DFT results

Crystal; Symmetry; System; Method; Remark; Result; experimental value
Al; Fm-3m; started as I4/mmm; r2SCAN+rVV10; -; "elastic stiffness coefficient c44 51.50 GPa; E − E_fcc -5.16 meV per atom"; C44 28.34 GPa (single crystal, 298 K)
Ti2MoN3; P-3m1, trigonal; -; SevenNet-0 (machine-learned potential); -; elastic stiffness coefficient c44 125.7 GPa; -
SiO2; I41/amd; -; rigid-ion Morse (force field); doubtful: it relaxed to a cell whose proportions differ from the given one's by over 8%; elastic stiffness coefficient c44 133.7 GPa; -
Pt; Fm-3m; -; DFT (PBEsol); -; elastic stiffness coefficient c44 87.46 GPa; C44 76.5 GPa (fcc)
K5AgTe3; P-62m, hexagonal; -; PET-MAD-S 1.6 (machine-learned potential); -; "elastic stiffness coefficient c44 0.68 GPa; polycrystalline Poisson's ratio ν (Hill average) 0.376"; -
SiGe3; P-4m2; -; SevenNet-l3i5 (machine-learned potential); -; "elastic stiffness coefficient c44 36.18 GPa; polycrystalline Poisson's ratio ν (Hill average) 0.300; empirically estimated Vickers hardness 5.035 GPa; isotropic aggregate VP 5.110 km/s; polycrystalline transverse sound velocity 2.730 km/s; θD from elastic constants 320.1 K"; -
GaScCl6; R3, rhombohedral; -; PET-OMat-S+D3(BJ) (machine-learned potential); -; elastic stiffness coefficient c44 4.18 GPa; -
Ru4Pt; P-3m1, trigonal; -; PET-OMat-S (machine-learned potential); -; "elastic stiffness coefficient c44 63.20 GPa; polycrystalline Poisson's ratio ν (Hill average) 0.325; isotropic aggregate VP 5.521 km/s; polycrystalline transverse sound velocity 2.811 km/s; θD from elastic constants 387.8 K"; -
fcc elemental ruthenium; -; -; DFT (PBEsol); -; "elastic stiffness coefficient c44 265.5 GPa; polycrystalline Poisson's ratio ν (Hill average) 0.256; isotropic aggregate VP 6.970 km/s; polycrystalline transverse sound velocity 3.990 km/s; θD from elastic constants 555.8 K"; "Ru (A3, P63/mmc): Debye temperature 580 K; Ru (P63/mmc): longitudinal speed of sound 6728 m/s (polycrystal, 293 K); Ru (hcp, P63/mmc): Poisson's ratio 0.25 (298 K, annealed), transverse speed of sound 3740 m/s"
HfGeSn3S5Se5; P3m1, trigonal; -; PET-OMat-S+D3(BJ) (machine-learned potential); -; elastic stiffness coefficient c44 8.38 GPa; -
ordered Ge1.5Sn1.5N4; P-6, hexagonal; -; SevenNet-0 (machine-learned potential); -; "elastic stiffness coefficient c44 42.06 GPa; polycrystalline Poisson's ratio ν (Hill average) 0.327; empirically estimated Vickers hardness 7.064 GPa; isotropic aggregate VP 5.767 km/s; polycrystalline transverse sound velocity 2.927 km/s; θD from elastic constants 396.9 K"; -
CsCl-type ScRu; -; -; r2SCAN meta-GGA; -; "elastic stiffness coefficient c44 45.08 GPa; m.p. 1903 K; polycrystalline Poisson's ratio ν (Hill average) 0.334; isotropic aggregate VP 5.542 km/s; polycrystalline transverse sound velocity 2.765 km/s; θD from elastic constants 363.8 K"; melting point 2473 K (B2)
CsAgF2; R-3m, rhombohedral; -; PET-MAD-S 1.6 (machine-learned potential); -; "elastic stiffness coefficient c44 13.50 GPa; polycrystalline Poisson's ratio ν (Hill average) 0.404; isotropic aggregate VP 3.113 km/s; polycrystalline transverse sound velocity 1.247 km/s; θD from elastic constants 156.1 K"; -
L12 TiZn3; Pm-3m, cubic; -; optB88-vdW; -; "elastic stiffness coefficient c44 68.34 GPa; polycrystalline Poisson's ratio ν (Hill average) 0.310; isotropic aggregate VP 4.812 km/s; polycrystalline transverse sound velocity 2.525 km/s; θD from elastic constants 339.3 K"; -
InAgO; P4/mmm, tetragonal; -; MACE-MPA-0 (machine-learned potential); -; elastic stiffness coefficient c44 1.28 GPa; -
ordered Cd0.2Zn0.8S; I-4m2, tetragonal; -; Stillinger-Weber (force field); -; "elastic stiffness coefficient c44 25.27 GPa; polycrystalline Poisson's ratio ν (Hill average) 0.344; isotropic aggregate VP 5.067 km/s; polycrystalline transverse sound velocity 2.472 km/s; θD from elastic constants 301.0 K"; -
CoNiSn2; P4/mmm, tetragonal; -; PET-OMat-S (machine-learned potential); -; "elastic stiffness coefficient c44 6.18 GPa; polycrystalline Poisson's ratio ν (Hill average) 0.463; isotropic aggregate VP 3.536 km/s; polycrystalline transverse sound velocity 0.933 km/s; θD from elastic constants 125.9 K"; -
α-Mg3Bi2; P-3m1; -; DFT (PBE); doubtful; "elastic stiffness coefficient c44 10.42 GPa; polycrystalline Poisson's ratio ν (Hill average) 0.341; isotropic aggregate VP 3.084 km/s; polycrystalline transverse sound velocity 1.515 km/s; θD from elastic constants 165.7 K"; longitudinal speed of sound 3.12 km/s (polycrystal, resonant ultrasound spectroscopy), transverse speed of sound 1.52 km/s, Debye temperature 175 K (single crystal, calorimetric, T^3 term of low-temperature heat capacity)
SnPbSSe; R3m, rhombohedral; -; DFT-LDA; -; "elastic stiffness coefficient c44 55.95 GPa; polycrystalline Poisson's ratio ν (Hill average) 0.254; isotropic aggregate VP 3.891 km/s; polycrystalline transverse sound velocity 2.234 km/s; θD from elastic constants 252.5 K"; -
HfZr2TaN4; P4mm, tetragonal; -; MACE-MPA-0 (machine-learned potential); -; elastic stiffness coefficient c44 76.70 GPa; -
HfSiC2; P63mc, hexagonal; -; PET-OMat-S (machine-learned potential); -; elastic stiffness coefficient c44 22.00 GPa; -
Au2NiSn3; R-3c, rhombohedral; -; SevenNet-0 (machine-learned potential); -; elastic stiffness coefficient c44 12.42 GPa; -
Nb6WC2As5; P3m1, trigonal; -; PET-OMAD-S (machine-learned potential); -; elastic stiffness coefficient c44 142.4 GPa; -
Ba2RuTaO6; P4/mmm; -; MACE-MPA-0 (machine-learned potential); -; elastic stiffness coefficient c44 79.13 GPa; -